Crystal  Space group  experiment  Functional  Result
NaTlCeF6  P-31c  -  DFT (r2SCAN)  avg. Bader vol. (Na) 8.3 Å^3; avg. Bader vol. (Tl) 32.8 Å^3; avg. Bader vol. (Ce) 16.1 Å^3; avg. Bader vol. (F) 18.8 Å^3
La2Pd5Sn  I4mm  -  DFT (r2SCAN)  unscreened plasma energy of the conduction electrons 1.76 eV; smallest principal value of unscreened ħω_p 1.60 eV; position of the lowest plasmon resonance 11.15 eV; plasmonic figure of merit −ε′/ε″ at 633 nm 0.07; solar absorptance of an opaque sample 44 %; light transmittance τv of a 10 nm layer 28 %
EuSnF7  P21/c  EuSnF7 (P21): volume 15.08 Å³/atom (293 K, diffraction)  DFT (r2SCAN)  atomic volume 15.2 Å³ per atom
MgTiV(PO4)3  Cc  -  hybrid DFT (HSE06)  calculated energy gap 2.61 eV